Computed values

[GGA-PBE] Zn₃SiO₅ (P4/nmm, No. 129): calculated band-gap energy = 1.74 eV
[rSCAN] GaAl3N4 (P3m1): calculated band-gap energy = 3.72 eV; vs expt.: Al0.75Ga0.25N (alloy, wurtzite, P63mc): band gap 5.25 eV (film, 300 K, deep-UV photoluminescence)
[HSE06@PBE] Si, (110) surface, 11.5 Å film, hydrogen-capped: calculated band-gap energy = 1.59 eV; vs expt.: bulk Si (Fd-3m): band gap 1.1 eV (bulk)
[HSE06@PBE] theta-Al₂O₃: calculated band-gap energy = 6.47 eV; vs expt.: band gap 7.4 eV (θ)